1. Pt8Pd (I4/mmm): PET-OMat-S (machine-learned potential) average volume per atom 16 Å³ per atom
2. rhombohedral Lu3InC6N12 (#146): DFT-HSE06 average volume per atom 15 Å³ per atom
3. AlNb2Mo3 (Cmmm): DFT-HSE06 average volume per atom 16 Å³ per atom
4. tetragonal BaZrAg (#129): DFT-PBEsol average volume per atom 29 Å³ per atom
5. hexagonal Ni3Sb (#194): PET-OMat-S (machine-learned potential) average volume per atom 13 Å³ per atom; vs observed: Ni3Sb (Pmmn): volume 13.02 Å³/atom (diffraction)
6. tetragonal LaIr2B2C (#139): r²SCAN+SOC average volume per atom 13 Å³ per atom
7. orthorhombic ordered Ge0.5Si0.5O2 (#65): DFT-r2SCAN average volume per atom 9 Å³ per atom
8. tetragonal Ir3Ga2Al (#123), +1.5% (001) biaxial strain: DFT-r2SCAN average volume per atom 14 Å³ per atom
9. monoclinic HfMoSn2S8 (#12), +0.75% (010) biaxial strain: DFT-HSE06 average volume per atom 23 Å³ per atom
10. orthorhombic Co2Al2SiGe (#74): rev-vdW-DF2 average volume per atom 14 Å³ per atom
11. PtSe (R3m): TM average volume per atom 19 Å³ per atom
12. tetragonal CaY2SnC (#123): vdW-DF3-opt2 average volume per atom 23 Å³ per atom
13. orthorhombic W2CuRh (#25): HSE12 average volume per atom 14 Å³ per atom
14. trigonal NaLiZnS2 (#156): DFT-PBEsol average volume per atom 18 Å³ per atom
15. rhombohedral MgCd4Se2Te3 (#160): DFT-PBEsol average volume per atom 31 Å³ per atom
16. trigonal Ga3PSb2 (#156), pressurized to 1 GPa: DFT-PBEsol average volume per atom 25 Å³ per atom